* MgZn3O4 in Amm2: DFT (PBEsol) lattice constant a 3.236 Å, b-axis lattice constant 6.451 Å, unit-cell parameter c 9.079 Å, calculated density 4.985 g/cm^3, average nearest-neighbor distance 1.969 Å, shortest O–neighbor distance in the first coordination shell 1.961 Å
* GaInY2O6 in P-6m2: DFT (PBEsol) lattice constant a 3.590 Å, unit-cell parameter c 11.81 Å, calculated density 5.776 g/cm^3, average nearest-neighbor distance 2.059 Å, shortest In–neighbor distance in the first coordination shell 2.073 Å, largest In–ligand distance in the first coordination shell 2.125 Å
* VNbTa2O10 in Pm, under 3 GPa: r2SCAN meta-GGA lattice constant a 3.894 Å, b-axis lattice constant 3.761 Å, unit-cell parameter c 12.65 Å, calculated density 5.966 g/cm^3, average nearest-neighbor distance 1.832 Å, shortest O–neighbor distance in the first coordination shell 1.602 Å
* VTiZr2Si4 in Pmmm, under 7.5 GPa: DFT (PBE) lattice constant a 3.647 Å, b-axis lattice constant 4.418 Å, unit-cell parameter c 7.505 Å, calculated density 5.405 g/cm^3, average nearest-neighbor distance 2.566 Å, shortest Ti–neighbor distance in the first coordination shell 2.518 Å
* VHfN2 in P4/mmm, spin-unpolarized: DFT (PBEsol) lattice constant a 3.059 Å, unit-cell parameter c 4.317 Å, calculated density 10.58 g/cm^3, average nearest-neighbor distance 2.158 Å
* Cu2AlSb in Pmn21: DFT (PBE) lattice constant a 4.090 Å, b-axis lattice constant 6.593 Å, unit-cell parameter c 5.039 Å, calculated density 6.741 g/cm^3, average nearest-neighbor distance 2.559 Å, shortest Al–neighbor distance in the first coordination shell 2.520 Å
* HFeSe2 in Pnnm, +1.5% biaxial strain parallel to (100): DFT-LDA lattice constant a 5.100 Å, b-axis lattice constant 5.828 Å, unit-cell parameter c 3.633 Å, calculated density 6.607 g/cm^3, average nearest-neighbor distance 1.866 Å, shortest Se–neighbor distance in the first coordination shell 1.700 Å
* InAlGa2O6 in R3: DFT (PBEsol) lattice constant a 5.074 Å, unit-cell parameter c 13.62 Å, calculated density 6.186 g/cm^3, average nearest-neighbor distance 1.936 Å
* Ti3SrBa2O9 in P4mm: DFT (PBE) lattice constant a 3.976 Å, unit-cell parameter c 12.44 Å, calculated density 5.489 g/cm^3, average nearest-neighbor distance 2.084 Å
* Cd3Ga2SnO8 in Cm, +1.2% biaxial strain in the (001) plane: DFT-LDA lattice constant a 18.21 Å, b-axis lattice constant 3.356 Å, unit-cell parameter c 5.809 Å, calculated density 6.827 g/cm^3, average nearest-neighbor distance 2.015 Å, shortest Cd–neighbor distance in the first coordination shell 2.133 Å
* GeSi2N4 in Pm, -2.4% biaxial strain in the (001) plane: DFT (PBEsol) lattice constant a 7.571 Å, b-axis lattice constant 2.896 Å, unit-cell parameter c 7.840 Å, calculated density 4.078 g/cm^3, average nearest-neighbor distance 1.740 Å, shortest N–neighbor distance in the first coordination shell 1.718 Å
* Sn2S3Se in Cm, +0.75% biaxial strain in the (100) plane: PBE+D3(BJ) lattice constant a 13.32 Å, b-axis lattice constant 3.744 Å, unit-cell parameter c 6.470 Å, calculated density 4.851 g/cm^3, average nearest-neighbor distance 2.613 Å, shortest Se–neighbor distance in the first coordination shell 2.702 Å
* Sr3ZrTi2O9 in P-3m1, -0.75% biaxial strain in the (11-20) plane: DFT (PBEsol) lattice constant a 5.590 Å, unit-cell parameter c 6.846 Å, calculated density 5.289 g/cm^3, average nearest-neighbor distance 2.109 Å, shortest Sr–neighbor distance in the first coordination shell 2.747 Å, largest Sr–ligand distance in the first coordination shell 2.866 Å
* GeSi3C4 in P3m1, +0.75% uniaxial strain parallel to [0001]: DFT (PBEsol) lattice constant a 3.112 Å, unit-cell parameter c 10.27 Å, calculated density 3.949 g/cm^3, average nearest-neighbor distance 1.901 Å, shortest C–neighbor distance in the first coordination shell 1.884 Å, largest C–ligand distance in the first coordination shell 2.002 Å
* Sn2GeSi in P-4m2, -0.5% biaxial strain in the (001) plane: DFT (PBEsol) lattice constant a 4.263 Å, unit-cell parameter c 6.071 Å, calculated density 5.089 g/cm^3, average nearest-neighbor distance 2.609 Å, shortest Si–neighbor distance in the first coordination shell 2.601 Å, largest Si–ligand distance in the first coordination shell 2.601 Å
* Co2PdSi6 in P-3m1: DFT-LDA lattice constant a 3.764 Å, unit-cell parameter c 9.760 Å, calculated density 5.447 g/cm^3, average nearest-neighbor distance 2.278 Å, shortest Pd–neighbor distance in the first coordination shell 2.433 Å, largest Pd–ligand distance in the first coordination shell 2.596 Å
* SnSiGe2 in Pm, +1.5% biaxial strain in the (100) plane: r2SCAN meta-GGA lattice constant a 7.094 Å, b-axis lattice constant 4.184 Å, unit-cell parameter c 10.26 Å, calculated density 4.777 g/cm^3, average nearest-neighbor distance 2.475 Å, shortest Sn–neighbor distance in the first coordination shell 2.583 Å
* gamma-SnF2 in P4_12_12: DFT (PBEsol) lattice constant a 5.049 Å, unit-cell parameter c 8.183 Å, calculated density 4.990 g/cm^3, average nearest-neighbor distance 2.127 Å, shortest F–neighbor distance in the first coordination shell 2.127 Å, largest F–ligand distance in the first coordination shell 2.324 Å; vs measured: SnF2 (monoclinic, C2/c): density = 4.85 g/cm³
* Cr7W6 in R-3m, -1.5% biaxial strain parallel to (0001): DFT (PBE) lattice constant a 4.749 Å, unit-cell parameter c 26.99 Å, calculated density 13.87 g/cm^3, average nearest-neighbor distance 2.518 Å, shortest Cr–neighbor distance in the first coordination shell 2.356 Å, largest Cr–ligand distance in the first coordination shell 2.858 Å
* FePd2Pt in Pmmm, +0.8% uniaxial strain along [010]: DFT (PBEsol) lattice constant a 2.696 Å, b-axis lattice constant 3.857 Å, unit-cell parameter c 5.428 Å, calculated density 13.64 g/cm^3, average nearest-neighbor distance 2.663 Å, shortest Pt–neighbor distance in the first coordination shell 2.696 Å
* NbRuSr2O6 in I4/m: DFT (PBEsol) lattice constant a 5.577 Å, unit-cell parameter c 7.948 Å, calculated density 6.250 g/cm^3, average nearest-neighbor distance 2.110 Å, shortest Sr–neighbor distance in the first coordination shell 2.642 Å, largest Sr–ligand distance in the first coordination shell 2.966 Å
* Nb2Ta2HfC5 in Cm: DFT (PBEsol) lattice constant a 10.01 Å, b-axis lattice constant 4.465 Å, unit-cell parameter c 7.076 Å, calculated density 11.67 g/cm^3, average nearest-neighbor distance 2.222 Å, interaxial angle β in the conventional cell 135.0 deg
* Hf2SnBaO6 in P4/mmm, under 2 GPa: DFT (PBEsol) lattice constant a 4.127 Å, unit-cell parameter c 8.248 Å, calculated density 8.383 g/cm^3, average nearest-neighbor distance 2.227 Å, average distance from the Ba site to its 12 nearest neighbors 2.925 Å
* 1T-NbTe2 in P-3m1: PBE+D3(BJ) lattice constant a 3.634 Å, unit-cell parameter c 6.586 Å, calculated density 7.674 g/cm^3, average nearest-neighbor distance 2.789 Å, shortest Nb–X distance (X any atom) 2.789 Å; vs measured: NbTe2 (P-3m1): a = 3.66 Å (nanostructure); NbTe2 (hexagonal): density = 7.6 g/cm³ (298 K)